Calculated properties

| Formula | Space group | System | Method | Remark | Result | observed |
|---|---|---|---|---|---|---|
| KVBr6 | C2/m | - | HSE06 | - | formation energy -1.02 eV/atom | - |
| Zr2CO | R-3m | -0.5% uniaxial strain along [0001] | HISS+SOC | - | volume 12.4 Å³/atom | - |
| BaHgIn3 | I-4m2 | - | HSE06 | - | density of states within about 0.2 eV of the Fermi level 0.315 states/eV per atom | - |
| MgIr₂Sn₂ | P3̄m1 | biaxial ε∥ = -0.75%, (112̄0) plane | HSE06 | without LO-TO splitting | highest zone-center phonon frequency 312 cm-1 | - |
| Lu₄Si₃GeO₁₄ | Pm | - | LDA | doubtful: it includes the strain energy of another functional's geometry | formation energy -3.31 eV/atom | - |
| AlB₄N₅ | Imm2 | biaxial ε∥ = +2%, (001) plane | PBEsol | - | calculated band gap 2.95 eV | - |
| ordered Cd₀.₂₅Hg₀.₇₅Te | I4̄2m | - | r2SCAN | - | density 7.173 g/cm³; mean distance to the nearest neighbour 2.842 Å; lattice constant a 6.568 Å; lattice constant c 13.14 Å; mean distance from Te to its 4 nearest neighbours 2.845 Å | - |
| Al₄SbPBi₂ | I4̄ | - | r2SCAN | - | formation energy -0.22 eV/atom | - |
| Hf₂WSe₄Te₂ | P3m1 | - | rVV10 | - | lowest optical phonon at the zone centre (negative if imaginary) 18.83 cm⁻¹ | - |
| SrAl₂S₄ | I422 | - | r2SCAN | - | lattice constant a 7.497 Å; lattice constant c 5.887 Å; density 2.708 g/cm³; mean distance to the nearest neighbour 2.388 Å | - |
| MgCd₂S₃ | P3̄m1 | biaxial ε∥ = -1.5%, (0001) plane | PBEsol | - | energy relative to the unstrained cell 4.236 meV/atom; mean in-plane stress, positive in tension -2.249 GPa | - |
| Mo | - | -1.5% uniaxial deformation along [001] | AM05 | - | volume 15.1 Å³/atom | unstrained Mo (Im-3m): volume = 15.58 Å³/atom (diffraction) |